Simulation summary

* Ga₃YN₄ (No. 38): PBEsol volume 12.9 Å³/atom
* Ti₄PdPt₃Sn₄ (No. 215), at the lattice parameters of Ti₄PdPt₃Ge₄: PBE0 calculated smallest direct gap 1.959 eV
* LiSbSe₂ (No. 8): HSE06 (remark: doubtful: the step to a band edge, which was taken from another method's bands, may not hold here) calculated band gap 0.42 eV
* TiNi₂Al (No. 225): PBEsol density of states within about 0.2 eV of the Fermi level 0.849 states/eV per atom, mean Fermi velocity 2.949 10⁵ m/s
* RuTaO₄ (No. 65), at 15 GPa: PBEsol lattice constant a 6.346 Å, lattice constant b 6.447 Å, lattice constant c 3.087 Å, density 9.098 g/cm³, mean distance to the nearest neighbour 1.961 Å
* SnHfSi₂O₈ (No. 8): WC hole mass (harmonic mean over directions) 2.103 m_e
* Ti2CN (P4/mmm), -1% uniaxial strain along [100]: r²SCAN calculated band gap 0.00 eV
* Zn2PbSn (Pm), +1% biaxial strain in the (001) plane: optB86b-vdW calculated band gap 0.00 eV
* Ga₆SbPSe₄ (No. 12): PET-MAD-S 1.6 (machine-learned potential) shear modulus (Hill average) 26.94 GPa, Young's modulus (Hill average) 70.04 GPa, Poisson's ratio (Hill average) 0.300, longitudinal speed of sound in a polycrystal 3.941 km/s, transverse speed of sound in a polycrystal 2.108 km/s, elastic Debye temperature 257.2 K
* Ru2CrAg2 (I4/mmm), at 7.5 GPa: PBE density of states within about 0.2 eV of the Fermi level 0.997 states/eV per atom
* RuPdNi2Ge4 (Pm): SevenNet-0 (machine-learned potential) (remark: without LO-TO splitting) highest zone-center phonon frequency 260 cm-1
* Co (Fm-3m), spins alternating (001) planes: PBEsol volume 9.8 Å³/atom; vs expt.: Co (Fm-3m): volume 11.13 Å³/atom (diffraction)
* double perovskite Cs₂KInF₆, sheared by +4.5% between the [110] and [001] axes: PBE (remark: doubtful) hole mass (harmonic mean over directions) 6.819 m_e
* ZnIn2O4 (Pnma), at 4.5 GPa: SevenNet-0 (machine-learned potential) volume 12.9 Å³/atom
* LaSn₂Ge₂ (No. 164): PBEsol volume 25.9 Å³/atom
* MnBr₂ (No. 12), sheared by +3% between the [010] and [001] axes: PBE largest spin moment on one atom 4.287 μB; vs expt.: unstrained MnBr2 (CdI2 type, P-3m1): ordered moment 5 μB (for Mn)
* β-quartz SiO₂: PBEsol lattice constant a 5.107 Å, lattice constant c 5.588 Å, density 2.372 g/cm³, mean distance to the nearest neighbour 1.625 Å, shortest distance from Si to its first shell of neighbours 1.625 Å, longest distance from Si to its first shell of neighbours 1.625 Å; vs expt.: a = 4.99, c = 5.45 Å (β-quartz, high-temperature form), density 2.52 g/cm³ (high-temperature quartz, high-temperature form)
* Ti2HfCN2 (C2/m): PBEsol density of states within about 0.4 eV of the Fermi level 0.330 states/eV per atom, energy relative to the Imm2 order -3.270 meV/atom
* NiAgIn2 (C2/m): PET-OMat-S (machine-learned potential) lowest optical phonon at the zone centre (negative if imaginary) 30.71 cm⁻¹
* KMoS₂ (No. 2): PBEsol (remark: doubtful) hole mass (harmonic mean over directions) 2.244 m_e
* Li₃Ga (No. 225): WC density of states within about 0.2 eV of the Fermi level 0.389 states/eV per atom, mean Fermi velocity 8.214 10⁵ m/s
* Ba₃Mn₂O₈ (No. 166): HSE06 largest spin moment on one atom 1.786 μB
* cubic double perovskite Ba₂YNbO₆, +1.5% (001) biaxial strain, out-of-plane dimension fixed: PBE (remark: doubtful) mean electron effective mass 0.71 m_e
* WS2 (P63/mmc), -2.4% biaxial strain in the (0001) plane: HSE06 calculated band gap 1.42 eV; vs expt.: unstrained WS2 (2H, P63/mmc): band gap 1.4 eV (bulk, indirect)
* PbCdSSe (No. 123): MACE-MPA-0 (machine-learned potential) formation energy -0.49 eV/atom
* GeSSe (P3m1): PBE+D3(BJ) elastic constant C12 44.55 GPa, elastic constant C33 32.79 GPa, elastic constant C44 10.78 GPa
* Sc2Ge2Se5 (P-3m1): vdW-DF-cx mean electron effective mass 0.26 m_e
* Al₄Sb₃P (No. 215), +3% axial strain along [111] at fixed cross-section: PBEsol lowest optical phonon at the zone centre (negative if imaginary) 69.04 cm⁻¹
* InGaAlP₃ (No. 156), at the lattice parameters of InGaAlAs₃: PET-OMat-S (machine-learned potential) elastic constant C44 33.24 GPa, Poisson's ratio (Hill average) 0.138, longitudinal speed of sound in a polycrystal 5.125 km/s, transverse speed of sound in a polycrystal 3.321 km/s, elastic Debye temperature 368.1 K
* L12 PdAu₃, uniaxial strain ε = -1.5% along [001]: EAM (force field) energy relative to the unstrained cell 0.608 meV/atom, uniaxial stress, positive in tension -0.778 GPa
* MoRu₂Pt₂Al₄ (No. 156): PET-OMat-S (machine-learned potential) (remark: without LO-TO splitting) highest zone-center phonon frequency 316 cm-1
* RbLaAl₂Ge₂ (No. 25): PBE formation energy -0.27 eV/atom